Computed values

r²SCAN predicts that Al5As2Sb3 (I-4m2) has a calculated smallest direct gap of 1.139 eV.

evGW0@PBEsol predicts that Ca3Zn5O8 (P3m1) has a calculated smallest direct gap of 2.840 eV.

HSE predicts that chalcopyrite CdSiAs2 (I-42d) (+4.5% shear strain between [110] and [001]) has a calculated smallest direct gap of 1.278 eV, an energy relative to the unstrained cell of 7.310 meV/atom and a shear stress of 2.167 GPa. Experiment gives unstrained CdSiAs2 (I-42d) a band gap of 1.6 eV.

LDA predicts that gamma-TaNO has a calculated smallest direct gap of 2.389 eV. Measurements on it find a smallest direct gap of 2.59 eV (powder, optical).